TiNbGe2 (Cmmm), at 10 GPa / PBE / atomic volume 16 Å^3/atom
In2AlAs2Sb (I-4m2) / PW91 / atomic volume 30 Å^3/atom
ordered Ca<sub>0.5</sub>Sr<sub>0.5</sub>O<sub>2</sub> (I422) / GW (G₀W₀@PBE) / calculated bandgap energy 5.1 eV
InBPAs (Pmm2) / PBEsol (remark: doubtful) / near-Fermi-level density of states (DOS, window half-width ≈ 0.2 eV) 0.101 states/eV per atom
WSnNa<sub>2</sub>O<sub>6</sub> (R-3) / PBEsol / static dielectric constant ε<sub>0</sub> 33
Al<sub>3</sub>P<sub>2</sub>As (P3m1), under uniaxial strain of -1% in the [0001] direction / PBE / lattice parameter a 3.945 Å / length of lattice vector c 19.22 Å / volumetric mass density 2.792 g/cc / mean NN distance 2.397 Å / distance from phosphorus to the closest atom in its first coordination shell 2.381 Å / d<sub>max</sub> from P to its first coordination shell 2.401 Å
V<sub>5</sub>Ta<sub>2</sub>TiC<sub>4</sub> (P3m1) / PBEsol / atomic volume 12 Å^3/atom
chromium orthoniobate (I-4m2) / HSEsol / net magnetic moment μ 0.5 Bohr magnetons per atom
CoNiSb6 (C2/m), +1% biaxial strain in the (001) plane / PBE / d<sub>max</sub> from Sb to its first coordination shell 2.597 Å / strain perpendicular to the (001) plane -0.730 %
SnS2, sheet, +3% biaxial strain in its plane / HSE06@PBE / calculated bandgap energy 2.4 eV
TiSiC<sub>2</sub> (P-4m2) / PBE (remark: without LO-TO splitting) / highest-frequency Γ mode without LO–TO splitting 750 cm-1
ordered Si<sub>0.5</sub>Ge<sub>0.5</sub> (R3m), +2.4% biaxial strain parallel to (0001), zero out-of-plane strain / Tersoff (force field) (remark: without LO-TO splitting) / highest-frequency Γ mode without LO–TO splitting 456 cm-1; vs expt.: Si0.5Ge0.5 (diamond-type random alloy, Fd-3m): highest zone-centre phonon = 490 cm⁻¹ (film, 300 K, Raman scattering)